{"compound": "SnSb2Te4", "system": "sheet, two layers, turned 180°, Te over Te", "method": "r2SCAN", "E_vac − E_CBM [eV]": 4.16}
{"compound": "Ta2NbC3", "space_group": "P-62m", "method": "PET-OMat-S (machine-learned potential)", "elastic stiffness coefficient c44 [GPa]": 66.79, "maximum zone-centre phonon frequency ω_max of the modelled cell [cm^-1]": 608.8}
{"compound": "VS2", "system": "sheet", "method": "LDA", "density of states N(E) averaged over approximately EF ± 0.2 eV [states/eV per atom]": 0.901, "spin polarization around the Fermi energy [%]": -9.21, "largest atomic spin magnetic moment [μB]": 0.279}
{"compound": "TaW3", "space_group": "R-3m", "method": "LDA", "density of states N(E) averaged over approximately EF ± 0.4 eV [states/eV per atom]": 0.408}
{"compound": "ZrHfGe2", "space_group": "Pmmm", "method": "PET-MAD-S 1.6 (machine-learned potential)", "ΔEf [eV/atom]": -0.51}
{"compound": "zinc-blende aluminum monophosphide", "space_group": "F-43m", "experiment": "bulk modulus 95 GPa", "method": "PBE", "bulk elastic modulus [GPa]": 83}
{"compound": "TiMo2RuCN", "space_group": "Imm2", "system": "1:1 superlattice", "method": "r2SCAN", "mean interatomic distance between carbon and its 6 nearest neighbouring atoms [angstrom]": 2.114}
{"compound": "Au2Ni2Pd2InGe", "space_group": "P3m1", "system": "2 + 2 superlattice", "method": "PET-OMat-S (machine-learned potential)", "ΔEf [eV/atom]": 0.06}
{"compound": "MgTe", "space_group": "Fm-3m", "experiment": "MgTe (P63mc): formation enthalpy -208 kJ/mol (powder, tabulated experimental enthalpy)", "method": "PBE", "ΔEf [eV/atom]": -0.81}
{"compound": "Pd2GeSi", "space_group": "Pmn2_1", "method": "MACE-MPA-0 (machine-learned potential)", "polycrystalline shear modulus in the Voigt-Reuss-Hill approximation [GPa]": 48.91, "isotropic Young's modulus in the Voigt–Reuss–Hill (VRH) scheme [GPa]": 129.7}
{"compound": "HfScN2", "space_group": "P4/mmm", "system": "1:1 superlattice", "method": "PBEsol", "density of states N(E) averaged over approximately EF ± 0.4 eV [states/eV per atom]": 0.205}
{"compound": "GeSi2C3", "space_group": "P6_3mc", "method": "PET-OMat-S (machine-learned potential)", "ΔEf [eV/atom]": -0.04}
{"compound": "AlBN2", "space_group": "P3m1", "method": "RPBE", "remark": "doubtful", "me* [m₀]": 0.51}
{"compound": "TiTaNbC3", "space_group": "P3m1", "method": "PBEsol", "computed bandgap energy [eV]": 0.00}
{"compound": "Y3GaC", "space_group": "Pm-3m", "method": "PBEsol", "V/N [Å³ per atom]": 22.2}
{"compound": "CoPtCu", "space_group": "Imm2", "method": "PBEsol", "ΔEf [eV/atom]": -0.02}